Simulation summary

- beta-FeP₄: PET-OMat-S (machine-learned potential) V/N 14.5 Å³/atom [measured: volume = 14.55 Å³/atom (diffraction)]
- ZnTe (F-43m): bond-order (force field) V/N 27.4 Å³/atom [measured: volume = 28.22 Å³/atom (diffraction)]